DFT results

DFT (PBEsol) predicts that manganese monotelluride [Cmcm, no. 63] (uniaxial strain ε = +2.4% along [010]) has a density of states within about 0.4 eV of the Fermi level of 0.682 states/eV per atom, a largest spin moment on one atom of 3.393 μB, an energy relative to the unstrained cell of 2.227 meV/atom and a uniaxial stress, positive in tension of 1.692 GPa. As measured, unstrained MnTe (NiAs type, P63/mmc) has an ordered moment of 5 μB (for Mn). DFT (r2SCAN) gives Cd3ZnS4 [P-43m, no. 215] (lattice fixed to that of Cd3ZnSe4) a shear modulus (Hill average) of 21.56 GPa, a Young's modulus (Hill average) of 53.32 GPa, an elastic constant C11 of 52.79 GPa, an elastic constant C12 of 24.17 GPa and an elastic constant C44 of 28.39 GPa. DFT (PBEsol) predicts that AlGaSe3 [R32, no. 155] has a density of 5.317 g/cm³, a mean distance to the nearest neighbour of 2.526 Å, a lattice constant a of 6.442 Å, a lattice constant c of 17.40 Å and a mean distance from the Se site to its 4 nearest neighbours of 2.575 Å. DFT (PBEsol) gives Mn2NiCdSb2 [R3m] (-1% biaxial strain in the (10-10) plane) a magnetic moment of 1.24 μB per atom. LAK predicts that Mo3InSe3 [P6_3/m, no. 176] (uniaxial strain ε = -1.5% along [11-20]) has a calculated band gap of 0.00 eV. Measurements on unstrained Mo3InSe3 (P63/m) find a band gap of 0 eV (a metal, no gap). DFT (LDA) predicts that Ti2CTe2 [I4/mmm] has an elastic constant C33 of 48.69 GPa, an elastic constant C44 of 21.71 GPa and a Poisson's ratio (Hill average) of 0.276. GW (G0W0@PBE) predicts that zinc-blende indium monophosphide (+1.5% equibiaxial strain in (001)) has a calculated band gap of 1.02 eV. In experiments on unstrained InP (cubic, F-43m), the band gap is 1.34 eV (293 K). DFT (PBEsol) predicts that KNaAl2Te4 [I422] (+3% uniaxial strain along [001]) has a lattice constant a of 8.273 Å, a lattice constant c of 7.049 Å, a density of 4.312 g/cm³, a mean distance to the nearest neighbour of 2.877 Å, a shortest distance from Te to its first shell of neighbours of 2.662 Å and a longest distance from Te to its first shell of neighbours of 2.662 Å. DFT (PBE) predicts that Hf4SnGeSi2O16 [P-4m2] (-0.75% biaxial strain in the (001) plane) has a lattice constant a of 6.656 Å, a lattice constant c of 6.335 Å, a density of 7.204 g/cm³, a mean distance to the nearest neighbour of 1.804 Å, a shortest distance from Si to its first shell of neighbours of 1.646 Å and a longest distance from Si to its first shell of neighbours of 1.657 Å. AM05 predicts that MnVP2 [Pmn2_1, no. 31] (uniaxial strain ε = -2% along [100]) has a volume of 11.9 Å³ per atom. PET-OMAD-S (machine-learned potential) gives In2AlAs3 [P-3m1] an elastic constant C44 of 41.17 GPa. DFT (LDA) predicts that MoCo2B4 [Immm, no. 71] has a volume of 7.9 Å³ per atom. Experiment gives it a volume of 8.34 Å³/atom (diffraction).